Calculated properties

| Compound | Space group | Case | Theory | Volume [Å^3/atom] | measured |
|---|---|---|---|---|---|
| trigonal ordered Ga<sub>0.875</sub>Al<sub>0.125</sub>S | P3m1, trigonal | - | rVV10 | 22.4 | - |
| α-O | C2/m | at 1.5 GPa | r2SCAN+D3(BJ) | 14.7 | - |
| tetragonal copper germanide | I4/mmm, tetragonal | - | r²SCAN | 12.4 | - |
| tetragonal CsRb<sub>2</sub>IrO<sub>4</sub> | I-4m2, tetragonal | - | GGA-PBEsol | 20.5 | - |
| orthorhombic YCuAlGa | Cmc2<sub>1</sub>, orthorhombic | - | MS-B86bl | 17.9 | - |
| CaAl2Bi2 | P63/mmc | - | GGA-PBEsol | 29.9 | - |
| ScIn2AlGaN5 | Cm | - | LDA | 13.0 | - |
| Ca3PbH2 | Cmcm | - | r²SCAN | 22.3 | volume = 22.45 Å³/atom (296 K, diffraction) |
| hexagonal Fe<sub>2</sub>Pd<sub>7</sub> | P-62m, hexagonal | - | PET-OMat-S (machine-learned potential) | 14.8 | - |
| tetragonal KAlSe<sub>2</sub> | I-42d, tetragonal | under 8 GPa | HSE | 23.3 | - |
| hexagonal La<sub>2</sub>PtP<sub>2</sub> | P6<sub>3</sub>/mmc, hexagonal | - | SevenNet-l3i5 (machine-learned potential) | 23.9 | - |
| tetragonal Cu<sub>6</sub>NbVTe<sub>8</sub> | P-4m2, tetragonal | - | r²SCAN | 26.1 | - |
| orthorhombic tetraindium tritelluride | Pnnm, orthorhombic | biaxial ε<sub>∥</sub> = -4.5%, (100) plane | PET-OMat-S+D3(BJ) (machine-learned potential) | 30.0 | unstrained In4Te3 (Pnnm): volume = 31.62 Å³/atom (diffraction) |
| ε-Ti2N | P42/mnm | -1.5% uniaxial strain along [001] | AM05 | 11.9 | unstrained Ti2N (P42/mnm): volume = 12.37 Å³/atom (diffraction) |
| monoclinic ordered Hf<sub>2</sub>Zr<sub>0.5</sub>Ti<sub>0.5</sub>N<sub>2</sub>O<sub>3</sub> | Cm, monoclinic | under 2 GPa | PET-MAD-S 1.6 (machine-learned potential) | 13.5 | - |
| TiSn2S2Te2Se2 | C2/m | -1% biaxial strain in the (100) plane | rev-vdW-DF2 | 25.8 | - |